{"formula": "KGeI₂Br", "sg": "No. 123", "xc": "AM05", "elastic constant C33 [GPa]": 51.39, "elastic constant C44 [GPa]": 7.81, "ν_VRH": 0.269, "longitudinal sound speed in the polycrystalline material [km/s]": 3.092, "transverse sound velocity vt of the polycrystalline aggregate [km/s]": 1.739, "Debye temperature derived from elastic moduli [K]": 171.5}
{"formula": "Bi2O2S", "sg": "I4/mmm", "xc": "DFT (PBEsol)", "elastic constant C33 [GPa]": 148.9, "elastic constant C44 [GPa]": 4.01, "ν_VRH": 0.389}
{"formula": "SiSn", "sg": "No. 187", "xc": "DFT (r2SCAN)", "elastic constant C33 [GPa]": 148.2, "elastic constant C44 [GPa]": 31.40, "ν_VRH": 0.231, "Vickers hardness (empirical model) [GPa]": 6.251, "longitudinal sound speed in the polycrystalline material [km/s]": 5.136, "transverse sound velocity vt of the polycrystalline aggregate [km/s]": 3.037}
{"formula": "Mg₂AsH", "sg": "No. 123", "xc": "DFT (r2SCAN)", "elastic constant C33 [GPa]": 177.8, "elastic constant C44 [GPa]": 27.40, "ν_VRH": 0.215, "longitudinal sound speed in the polycrystalline material [km/s]": 6.240, "transverse sound velocity vt of the polycrystalline aggregate [km/s]": 3.759, "Debye temperature derived from elastic moduli [K]": 490.0}
{"formula": "wurtzite MgO", "sg": "P63mc", "measured": "MgO (cubic, Fm-3m): Poisson's ratio 0.175 (293 K, polycrystal average from single-crystal data); MgO (periclase, Fm-3m): Debye temperature 946 K (single crystal); MgO (rock salt, Fm-3m): longitudinal speed of sound 9.707 km/s (300 K, Hill average from single-crystal constants, ultrasonic pulse), transverse speed of sound 6.051 km/s (298 K, Hill average from single-crystal constants, ultrasonic pulse)", "xc": "DFT (PBE)", "elastic constant C33 [GPa]": 130.4, "elastic constant C44 [GPa]": 58.64, "ν_VRH": 0.317, "longitudinal sound speed in the polycrystalline material [km/s]": 8.052, "transverse sound velocity vt of the polycrystalline aggregate [km/s]": 4.171, "Debye temperature derived from elastic moduli [K]": 604.7}
{"formula": "wurtzite gallium arsenide", "sg": "No. 186", "case": "in the AlAs lattice", "measured": "unstrained GaAs (F-43m): Poisson's ratio 0.24, longitudinal speed of sound 5.24 km/s, transverse speed of sound 3.35 km/s (single crystal, 300 K, piezoelectrically active shear mode); unstrained GaAs (phase not stated): Debye temperature 359 K (150 K, calorimetric)", "xc": "PBE+D3", "elastic constant C33 [GPa]": 157.8, "elastic constant C44 [GPa]": 32.47, "ν_VRH": 0.261, "longitudinal sound speed in the polycrystalline material [km/s]": 4.915, "transverse sound velocity vt of the polycrystalline aggregate [km/s]": 2.795, "Debye temperature derived from elastic moduli [K]": 324.4}
{"formula": "indium monosulfide", "sg": "No. 194", "xc": "PBE+D3(BJ)", "elastic constant C33 [GPa]": 37.49, "elastic constant C44 [GPa]": 9.94}
{"formula": "MoSn₂", "sg": "No. 180", "case": "in the MoPb₂ lattice", "xc": "DFT (r2SCAN)", "elastic constant C33 [GPa]": 177.1, "elastic constant C44 [GPa]": 53.10, "ν_VRH": 0.225, "longitudinal sound speed in the polycrystalline material [km/s]": 3.893, "transverse sound velocity vt of the polycrystalline aggregate [km/s]": 2.318, "Debye temperature derived from elastic moduli [K]": 272.4}
{"formula": "MgHgTe2", "sg": "P4/mmm", "xc": "DFT (PBEsol)", "elastic constant C33 [GPa]": 94.89, "elastic constant C44 [GPa]": 17.09, "ν_VRH": 0.315, "longitudinal sound speed in the polycrystalline material [km/s]": 3.389, "transverse sound velocity vt of the polycrystalline aggregate [km/s]": 1.761, "Debye temperature derived from elastic moduli [K]": 196.4}
{"formula": "Cu₃S₂Se", "sg": "No. 156", "case": "3 GPa", "xc": "DFT (PBEsol)", "elastic constant C33 [GPa]": 133.8, "elastic constant C44 [GPa]": 10.14, "ν_VRH": 0.448, "longitudinal sound speed in the polycrystalline material [km/s]": 4.728, "transverse sound velocity vt of the polycrystalline aggregate [km/s]": 1.454, "Debye temperature derived from elastic moduli [K]": 191.0}
{"formula": "silver chloride", "sg": "No. 186", "xc": "DFT (PBEsol)", "elastic constant C33 [GPa]": 38.51, "elastic constant C44 [GPa]": 1.84}
{"formula": "Pb₂TiRuO₆", "sg": "No. 123", "xc": "DFT (PBEsol)", "elastic constant C33 [GPa]": 319.7, "elastic constant C44 [GPa]": 76.29, "ν_VRH": 0.322, "longitudinal sound speed in the polycrystalline material [km/s]": 5.779, "transverse sound velocity vt of the polycrystalline aggregate [km/s]": 2.962, "Debye temperature derived from elastic moduli [K]": 431.1}
{"formula": "Ta2NbC3", "sg": "I4/mmm", "xc": "DFT (PBE)", "elastic constant C33 [GPa]": 688.5, "elastic constant C44 [GPa]": 168.7}
{"formula": "ScIn2AlN4", "sg": "P-42m", "xc": "DFT (PBE)", "elastic constant C33 [GPa]": 173.7, "elastic constant C44 [GPa]": 83.74, "ν_VRH": 0.319, "longitudinal sound speed in the polycrystalline material [km/s]": 6.466, "transverse sound velocity vt of the polycrystalline aggregate [km/s]": 3.331, "Debye temperature derived from elastic moduli [K]": 459.0}
{"formula": "wurtzite aluminum antimonide", "sg": "No. 186", "case": "in the GaSb lattice", "measured": "unstrained AlSb (F-43m): Poisson's ratio 0.268 (isotropic average of measured elastic constants), longitudinal speed of sound 4.85 km/s (298 K), transverse speed of sound 2.84 km/s; unstrained AlSb (zincblende, F-43m): Debye temperature 292 K (300 K)", "xc": "DFT (r2SCAN)", "elastic constant C33 [GPa]": 127.8, "elastic constant C44 [GPa]": 25.34, "ν_VRH": 0.281, "longitudinal sound speed in the polycrystalline material [km/s]": 4.942, "transverse sound velocity vt of the polycrystalline aggregate [km/s]": 2.728, "Debye temperature derived from elastic moduli [K]": 295.2}
{"formula": "BaHgO₂", "sg": "No. 166", "xc": "DFT (PBE)", "elastic constant C33 [GPa]": 132.6, "elastic constant C44 [GPa]": 1.60}
{"formula": "BaBrI", "sg": "No. 156", "xc": "DFT (LDA)", "elastic constant C33 [GPa]": 14.06, "elastic constant C44 [GPa]": 7.66}
{"formula": "NbSiBi", "sg": "No. 129", "xc": "DFT (r2SCAN)", "elastic constant C33 [GPa]": 174.1, "elastic constant C44 [GPa]": 97.50, "ν_VRH": 0.212, "longitudinal sound speed in the polycrystalline material [km/s]": 4.992, "transverse sound velocity vt of the polycrystalline aggregate [km/s]": 3.019, "Debye temperature derived from elastic moduli [K]": 368.7}
{"formula": "Cd4SeTe3", "sg": "P4/mmm", "xc": "DFT (PBEsol)", "elastic constant C33 [GPa]": 100.2, "elastic constant C44 [GPa]": 18.10, "ν_VRH": 0.322, "longitudinal sound speed in the polycrystalline material [km/s]": 3.528, "transverse sound velocity vt of the polycrystalline aggregate [km/s]": 1.809, "Debye temperature derived from elastic moduli [K]": 203.7}
{"formula": "Sc3AlO6", "sg": "R3", "xc": "DFT (PBE)", "elastic constant C33 [GPa]": 258.4, "elastic constant C44 [GPa]": 89.52, "ν_VRH": 0.291, "longitudinal sound speed in the polycrystalline material [km/s]": 8.781, "transverse sound velocity vt of the polycrystalline aggregate [km/s]": 4.771, "Debye temperature derived from elastic moduli [K]": 711.0}
{"formula": "2H-molybdenum disulfide", "case": "1 GPa", "measured": "MoS2 (P63/mmc): C44 18.1 GPa (extrapolated to the bulk, at room temperature, by Raman spectroscopy of interlayer modes, on thin flakes of 2 to 13 layers); MoS2 (P63/mmc) at ambient pressure: C33 52 GPa", "xc": "GFN1-xTB (tight binding)", "remark": "doubtful: it relaxed to a cell whose proportions differ from the given one's by over 8%", "elastic constant C33 [GPa]": 96.42, "elastic constant C44 [GPa]": 8.31}
{"formula": "bismuth telluride", "sg": "No. 166", "case": "4.5 GPa", "measured": "Bi2Te3 (R-3m): C44 27.4 GPa (at room temperature, on a single crystal); Bi2Te3 (R-3m) at ambient pressure: C33 47.68 GPa (single crystal, 300 K)", "xc": "DFT (LDA)", "elastic constant C33 [GPa]": 96.08, "elastic constant C44 [GPa]": 62.67}
{"formula": "CSi5", "sg": "P3m1", "xc": "DFT (PBEsol)", "elastic constant C33 [GPa]": 264.7, "elastic constant C44 [GPa]": 55.18, "ν_VRH": 0.267, "Vickers hardness (empirical model) [GPa]": 8.415, "longitudinal sound speed in the polycrystalline material [km/s]": 8.304, "transverse sound velocity vt of the polycrystalline aggregate [km/s]": 4.679}
{"formula": "Hf₃AlC₂", "sg": "No. 194", "case": "in the Ti₃AlC₂ lattice", "xc": "DFT (r2SCAN)", "elastic constant C33 [GPa]": 525.4, "elastic constant C44 [GPa]": 203.6, "ν_VRH": 0.258, "longitudinal sound speed in the polycrystalline material [km/s]": 6.687, "transverse sound velocity vt of the polycrystalline aggregate [km/s]": 3.817, "Debye temperature derived from elastic moduli [K]": 541.9}